KTlBr2 in R-3m, #166
functional: r2SCAN+rVV10
heat of formation: -1.45 eV atom⁻¹

LiPaO3 in Immm, #71, (001) surface
functional: r2SCAN+rVV10
remark: perhaps lowered by a distortion
E_surf: 0.77 J/m^2

LiGaS2 (lithium thiogallate) in Pna21, #33
functional: r2SCAN+rVV10
volume: 19.8 Å³/atom
experiment: volume = 19.90 Å³/atom (diffraction)

HgCl2 (mercuric chloride) in Pnma, #62
functional: r2SCAN+rVV10
calculated density: 5.70 g/cm^3
energy above the convex hull of competing phases: -100 meV atom⁻¹
cohesive energy: 1.97 eV atom⁻¹
experiment: density = 5.45 g/cm³ (293 K), cohesive energy = 529 kJ/mol (enthalpy of atomisation at 298.15 K)

Al2CO (aluminum monoxycarbide) in Pmc21, #26
functional: HSE06+D3
theoretical smallest direct gap: 3.79 eV
calculated density: 3.16 g/cm^3
experiment: Al2CO (wurtzite, P63mc): density = 3.09 g/cm³ (X-ray density)

Na2CdS2 in P-4m2
functional: HSE06
theoretical electronic band gap: 2.40 eV

Sr incorporated into Al30Ga6N36
functional: VASP (PBE+U)
defect level above the VBM: 1.422 eV
decimal logarithm of the coefficient of hole capture: -10.9 cm³/s
temperature of the DLTS peak maximum: 772 K
rate coefficient for radiative electron capture: 0.118 10⁻¹³ cm³/s

Si2O3S in Ima2, #46
functional: r2SCAN+rVV10
heat of formation: -2.43 eV atom⁻¹

gamma-lithium metaborate, (110) surface
functional: r2SCAN
VBM depth below vacuum: 6.80 eV

rutile germanium dioxide in P42/mnm, #136
functional: r2SCAN+rVV10
calculated density: 6.26 g/cm^3
cohesive energy: 5.16 eV atom⁻¹
experiment: density = 6.28 g/cm³ (argutite, from X-ray cell), cohesive energy = 340.9 kcal/mol (rutile)

TlBiO2 in I-4, #82
functional: HSE06
theoretical electronic band gap: 2.91 eV

Ba4Zn2SiSb3 in Cm, #8, (100) surface
functional: PET-MAD (on structures that it relaxed, not DFT)
NH3 dissociation barrier starting from the gas-phase molecule, with energies and relaxed structures from a machine-learned interatomic potential: 0.45 eV
dissociation barrier of adsorbed NH3 (MLIP, on MLIP-relaxed structures): 1.00 eV

orthorhombic platinum monogermanide
functional: r2SCAN
heat of formation: -0.47 eV atom⁻¹
experiment: formation enthalpy = -0.47 eV per atom (by direct synthesis calorimetry)

Ba3AuN in Pm-3m, #221
functional: r2SCAN+rVV10
volume: 32.1 Å³/atom

perovskite KMgF3 in Pm-3m
functional: r2SCAN
self-trapped hole level depth: 4.05 eV
E_ST (hole): 1.34 eV

PbO2 (lead dioxide) in P-3m1, #164
functional: HSE06
theoretical electronic band gap: 1.20 eV
experiment: PbO2 (β, P42/mnm): optical gap = 1.7 eV